First-principles data

r2SCAN+rVV10 gives PuCl2F2 (Cmmm) an E_VBM − E_VBM(opposite spin) of 1.03 eV and an absolute difference between majority- and minority-spin CBM energies of 1.16 eV.

r2SCAN gives Cu4 Li5 P6 (Immm, orthorhombic) a density of states at the Fermi energy of 0.22 per eV per atom.

In experiments on InPO4 (Cmcm), the volume is 11.75 Å³/atom (diffraction). r2SCAN gives CrVO4-type InPO4 a V/N of 12 Å^3/atom.

r2SCAN+U gives Cl2 Cs2 I4 U1 (C2/m, monoclinic) a hole effective mass along b of 1.3 m_e, an effective mass of holes at an angle of 3° to [101] of 2.1 m_e and a m_h* (23° from c) of 3.9 m_e.

r2SCAN gives Ga1 Ru3 Ti4 (P4/mmm, tetragonal) an average Bader charge of Ti of 1.36 e, an average Bader charge of Ru of -1.48 e and an average Bader charge of Ga of -1.00 e.

r2SCAN+U predicts that As2 Fe1 O6 (C2/m, monoclinic) has an EFG tensor eigenvalue V_zz for Fe of 20.3 ×10²¹ V/m², an EFG asymmetry (Fe) of 0.03, an EFG tensor eigenvalue V_zz for As of 2.06 ×10²¹ V/m², an EFG asymmetry (As) of 0.31, a modulus of the arsenic nuclear quadrupole coupling e²Qq/h of 15.5 MHz and a highest zero-field quadrupole resonance frequency of the As nuclei of 7.87 MHz.

r2SCAN gives Ag1 La1 Pd1 Sn2 (I-4m2, tetragonal) an average Bader charge of La of 1.56 e, an average Bader charge of Pd of -0.76 e, an average Bader charge of Ag of -0.42 e and an average Bader charge of Sn of -0.19 e.

r2SCAN+rVV10 predicts that Ge1 Li2 Se4 Sn1 (Cm, monoclinic) has a m_e* (6° from [001]) of 0.24 m_e, an electron mass parallel to the b-axis of 0.85 m_e and an electron eff. mass (6° off the (100) normal) of 0.98 m_e.